evGW0@r2SCAN gives BTe3O3F15 in P63/m, No. 176 (biaxially strained by -1.5% in the (0001) plane) a calculated band-gap energy of 9.66 eV.

DSH gives Sc3InAl2N6 in Amm2, No. 38 a calculated band-gap energy of 2.00 eV.

PBEsol+DMFT predicts that Mn2Cr3GaS8 in R-3m (remark: not the ground state) has a calculated band-gap energy of 0.98 eV.

LAK gives Li3In2 in R-3m (+0.5% biaxial strain in the (0001) plane) a calculated band-gap energy of 0.00 eV.

DFT (LDA) predicts that yttrium nickel borocarbide in I4/mmm, No. 139 (+3% shear, axes [001] and [100]) has a calculated band-gap energy of 0.00 eV. Experimentally, unstrained YNi2B2C (I4/mmm) has a band gap of 0 eV (a metal, no gap).

DFT-r2SCAN predicts that YTi2Ru3 in P4/mmm, No. 123 has a calculated band-gap energy of 0.00 eV.

DD-RSH-CAM predicts that AgHgPS2O2 in C2, No. 5 has a calculated band-gap energy of 3.33 eV.

PBE0 predicts that BaCuTeF in P4/nmm, No. 129 (at the lattice parameters of BaCuSeF) has a calculated band-gap energy of 2.42 eV. Experimentally, unstrained BaCuTeF (P4/nmm) has a band gap of 2.3 eV (298 K, bulk sample).